Crystal, Space group, System, Functional, Result, lab value
Ti3Ge, I-4, -, r2SCAN, density 5.36 g/cm³; energy above competing phases 16 meV/atom; cohesive energy 4.97 eV/atom; states at Fermi level 0.82 per eV per atom, -
Ba-doped Ga25In11N36 layer with a thickness of 30 nm, -, -, HSE06 multiphonon and radiative capture coefficients in Shockley-Read-Hall statistics, log10 of the SRH lifetime -7.30 s, -
CsLaO2, P-3m1, -, r2SCAN, magnetic moment 0.00 μB per atom, -
orthorhombic FeSb2, #58, -, r2SCAN, density 7.87 g/cm³; energy above competing phases 74 meV/atom; cohesive energy 3.18 eV/atom; states at Fermi level 0.17 per eV per atom, "density 8.16 g/cm³ (loellingite, 298 K)"
trigonal CuCdI3, #164, (0001)-oriented surface, optB86b-vdW, surface energy 0.13 J/m², -
Pd2In3Sn, Pn-3m, -, r2SCAN, volume 21.9 Å³ per atom, -
anti-post-perovskite V3PN, -, -, r2SCAN, density 5.99 g/cm³; energy above competing phases 17 meV/atom; cohesive energy 5.49 eV/atom; states at Fermi level 0.63 per eV per atom, -
cubic PaRh3Be, #221, -, HSE06, computed band gap 0.00 eV, -
"SiC: 4H-SiC with 2 Cl and 1 H added, in charge state +2, structure 2cd010", -, -, our DFT code (PBEsol), energy from the start -2.17 eV, -
Pt–Rh–Pt(111) under +2% strain, -, -, our DFT code (PBE), lowest exchange energy with the second layer 0.29 eV; height of OH above the scaling line 0.19 eV; overpotential of oxygen reduction 0.775 V; overpotential of hydrogen evolution 0.23 V, -
monoclinic Li2PbO3, #15, -, HSE06, computed band gap 2.34 eV, -
trigonal LiIrSe2, #164, face: (0 0 1), r2SCAN+rVV10, mean surface energy of the equilibrium shape 0.86 J/m²; share of the equilibrium shape on its main form of face 38 %; flatness of the equilibrium shape 1.72; elongation of the equilibrium shape 1; sphericity of the equilibrium shape 0.88; formation energy of a 5 nm particle -0.615 eV per atom, -
rhombohedral NaLa2H2S2, #166, (01-15)-oriented surface, r2SCAN, surface energy 0.49 J/m², -
scheelite-type ErVO4, -, -, r2SCAN, formation energy -3.30 eV per atom, -
orthorhombic Rb2ThF6, #71, "element: F, temperature: 800, vacancies: 0", "PET-MAD, by classical dynamics", "log10 of F's tracer diffusion coefficient (or its upper limit) at 800 K in the perfect crystal, in dynamics under a universal potential -5.52 cm²/s; log10 of F's ionic conductivity (or its upper limit) at 800 K in the perfect crystal, in dynamics under a universal potential -1.01 S/cm; activation energy of F's diffusion in the perfect crystal, in dynamics under a universal potential 0.35 eV", -
L12 Ni3Ge, Pm-3m, -, PBE, computed band gap 0.00 eV, -
alpha-Dy2S3, -, -, r2SCAN, shear modulus 42 GPa; Young's modulus 108 GPa, -
tetragonal CsRbF2, #123, -, r2SCAN, hole self-trapping energy 0.93 eV; depth of the self-trapped hole's level 4.10 eV, -
orthorhombic YPd, #63, -, LDA, formation energy -0.92 eV per atom, "YPd (phase not stated): formation enthalpy -190 kJ/mol (298 K, high temperature calorimetry)"
SnSe doped to 10^19 cm⁻³ with sodium and grown at 400 °C with the anion chemical potential a fraction 1 of the way from the anion-poor to the anion-rich limit, -, -, VASP (PBEsol with hybrid band edges), log10 of the holes per cm³ 19.03; acceptor level 0.00163 eV; log10 of the compensating charge per cm³ 13.09; supersaturation -0.223 eV, -
rhombohedral Sr2AuO2I, #166, -, r2SCAN, volume 24.9 Å³ per atom, -
TiOBr2, C2, -, r2SCAN, electronic permittivity by r2SCAN 5.23, -
NpAg2Au2, C2/m, -, r2SCAN, density 13.73 g/cm³; cohesive energy 3.69 eV/atom; states at Fermi level 0.354 per eV per atom, -
monoclinic Sb2Se3, #14, -, r2SCAN+rVV10, volume 28.7 Å³ per atom, Sb2Se3 (Pnma): volume 26.92 Å³/atom (diffraction)
L12 Pt3Al, -, -, PBE, magnetic moment 0.00 μB per atom, -
D019 ZrNi3, #194, "(0001)-oriented surface, spin-paired calculation", r2SCAN, work function 4.60 eV, -
rhombohedral Cs2Cl, #166, -, vdW-DF-cx, magnetic moment 0.00 μB per atom, -
Ni4Al3Si, R3, interstitial H, r2SCAN, binding energy of one added H atom -0.81 eV; volume that one added H atom takes up 3.1 Å³; change of the cell's net moment with one H atom added 0.00 μB, -
trigonal LaH2, #164, -, r2SCAN+rVV10, magnetic moment 0.17 μB per atom, -
orthorhombic Ga4As2Se3, #44, -, r2SCAN+rVV10, magnetic moment 0.00 μB per atom, -
orthorhombic ZrGeSb, #62, -, PBEsol, volume 20.7 Å³ per atom, -
CCH|Si1Ge2Si1|H at +3% strain with 4×10¹² electrons per cm², -, -, "Our DFT code (LDA, charged gate)", Stark shift of the gap -9 meV; gate voltage 1.77 V; capacitance-equivalent thickness 2.56 nm, -